Calculated properties

ferberite (FeWO4) (P2/c, #13), structure from r2SCAN with a Hubbard U correction by r²SCAN0 → theoretical electronic band gap 3.19 eV
rock-salt RbBr (Fm-3m) by LDA → elastic tensor component C33 46.1 GPa, elastic tensor component C44 3.8 GPa, elastic tensor component C66 3.8 GPa [lab value: C44 = 3.8 GPa (NaCl type, single crystal, 298 K)]
chalcopyrite ZnSnAs2 by BEEF-vdW → ΔHf -0.19 eV atom⁻¹ [lab value: formation enthalpy = -58.6 kJ/mol]
TiOCl (Pmmn) by r²SCAN+D4 → volume 17.1 Å³/atom [lab value: volume = 17.06 Å³/atom (diffraction)]